DFT results

RPBE run on Cr2NCl [#156] (remark: doubtful) finished: N(E) within ~0.2 eV of EF = 1.246 states/eV per atom, average band velocity magnitude at EF = 1.071 10⁵ m/s
PBEsol run on ScAl3O6 [#8] finished: wavenumber of the lowest-lying optical phonon at the Brillouin zone centre (negative if imaginary) = 140.5 1/cm, ε∞ (isotropic average) = 3.551, isotropically averaged refractive index n(λ → ∞) = 1.884
MACE-MPA-0 (machine-learned potential) run on ordered PtGe0.25Si0.75 [#160] (remark: without LO-TO splitting) finished: top zone-centre optical mode = 303 1/cm
rev-vdW-DF2 run on ordered W0.5Mo0.5Te2 [#164] finished: electron effective mass m* = 0.49 m_e
LDA run on GeSb2Se4 [R-3m], +1.12% shear strain between [11-20] and [0001] finished: ΔE vs. the undeformed cell = 0.409 meV atom⁻¹, τ_shear = 0.494 GPa
PET-OMAD-S (machine-learned potential) run on In2Al5 [#12], -1% equibiaxial strain in (100) finished: ΔE vs. the undeformed cell = 0.786 meV atom⁻¹, average of the two in-plane principal stresses (tension taken as positive) = -0.670 GPa
MACE-MPA-0 (machine-learned potential) run on Sn2GeSi [Pm] finished: Debye temperature (elastic) = 219.7 K
PBE run on La9Y2Fe4In9 [#65] finished: total magnetic moment per atom = 0.23 μB/atom
HSE06@PBE run on Y2Se3 [Pnma] finished: computed minimum direct band gap = 1.160 eV
r²SCAN run on Ni2BiPO6 [#63] finished: total magnetic moment per atom = 0.00 μB/atom
r²SCAN run on Hf2Ag [#139] finished: N(E) within ~0.2 eV of EF = 0.355 states/eV per atom, average band velocity magnitude at EF = 5.061 10⁵ m/s
r²SCAN run on HfZrS4 [Pmmn] finished: computed minimum direct band gap = 1.163 eV
GFN1-xTB (tight binding) run on α-Si3N4 [P31c] finished: volume per atom = 11.4 Å3/atom; vs measured: volume = 10.49 Å³/atom (diffraction)
PBE run on BaSrZr2O6 [Pmm2] finished: electron effective mass m* = 0.55 m_e
rev-vdW-DF2 run on TiGeO4 [#14], uniaxial [100] strain of -1.5% finished: ΔE vs. the undeformed cell = 1.324 meV atom⁻¹, tension-positive uniaxial stress = -2.962 GPa
PBE+rVV10L run on KYF2I2 [R3m] (remark: doubtful) finished: electron effective mass m* = 3.56 m_e